First-principles data

## AlBN2 (space group No. 8)
DFT (LDA) results
calculated band gap: 0.76 eV

## NaNbSSe (space group No. 187)
DFT (LDA) results
calculated band gap: 0.54 eV

## InN2Zr2 (space group No. 139), under 2 GPa
WC results
calculated band gap: 0.00 eV

## L11 CuPt, -0.5% biaxial strain parallel to (0001)
DFT-PBE results
calculated band gap: 0.00 eV

## ordered InGa0.5Al0.5O3 (space group No. 146), under 7.5 GPa
PBE0 results
calculated band gap: 4.54 eV

## C5GeSi4Sn2 (space group No. 6), -1.2% [100] uniaxial strain
vdW-DF-cx results
calculated band gap: 0.00 eV

## zinc-blende cadmium(II) telluride (space group No. 216), strained +3% in shear between [110] and [001]
MS2 results
calculated band gap: 0.94 eV
measured: unstrained CdTe (sphalerite, F-43m): band gap 1.5 eV (at Γ)

## HfNbO6Pb2 (space group No. 123), under 5 GPa
DFT (r2SCAN) results
calculated band gap: 0.00 eV

## AlH6La (space group No. 166), +1% biaxial strain parallel to (0001)
GW (G0W0@PBE) results
calculated band gap: 3.71 eV

## tantalum tetratelluride (TaTe4) (space group No. 124)
hybrid DFT (HSE06) results
calculated band gap: 0.00 eV
measured: band gap 0 eV (metallic, no gap)

## ordered CuIn0.5Al0.5O2 (space group No. 164)
DFT-PBE results
calculated band gap: 0.60 eV

## ordered In0.5Ga0.25Al0.25As (space group No. 8)
HSEsol results
calculated band gap: 0.71 eV

## Fe4TiY (space group No. 216)
DFT-PBEsol results
remark: doubtful
calculated band gap: 0.00 eV

## ScAu2FeO4 (space group C2/m), +0.5% biaxial strain in the (001) plane
PBE0 results
calculated band gap: 2.09 eV

## Hf2PTe2, isolated sheet
WC results
calculated band gap: 0.00 eV

## Li4SnSiP4 (space group Amm2)
LAK results
calculated band gap: 0.00 eV